Computed values

PBE gives Fe2Co2PtNi3 (P4mm) a computed Eg of 0.00 eV.

LDA gives rock-salt zirconium carbide (Fm-3m, cubic) (under 5 GPa pressure) a computed Eg of 0.00 eV.

optB88-vdW predicts that Zn7S4Se3 (R3m, rhombohedral) (+1.2% biaxial strain parallel to (0001)) has a computed Eg of 1.26 eV.

GLLB-SC predicts that zinc indium selenide (I-4, tetragonal) has a computed Eg of 1.90 eV. Experiment gives ZnIn2Se4 (I-4) a band gap of 1.82 eV.

HSE06@PBE gives rubidium indium sulfide (RbInS2) (I-42d, tetragonal) (under 3 GPa pressure) a computed Eg of 2.84 eV.

PBEsol gives CoIrPAs (Pmm2) a computed Eg of 0.00 eV.

HSE06@PBE gives wurtzite BeSe (P63mc) a computed Eg of 4.16 eV. In experiments on BeSe (adamantine, F-43m), the band gap is 4.3 eV (300 K).

HSE06 gives a two-dimensional structure of ordered GaSe0.5S0.5 a computed Eg of 2.96 eV.

PBE0 predicts that lead titanium tin oxide (PbTi2SnO6) (P4/mmm, tetragonal) has a computed Eg of 2.76 eV.

HSE06 gives CdSn4S2Te3 (I4mm, tetragonal) (under 1 GPa pressure) a computed Eg of 0.00 eV.

HSE06@PBE predicts that GeSi3O8 (P321) (P321 order with 50% unlike pairs) has a computed Eg of 6.63 eV.

BLYP predicts that fluorite-type nickel disilicide (+2% biaxial strain parallel to (001), zero out-of-plane strain) has a computed Eg of 0.00 eV.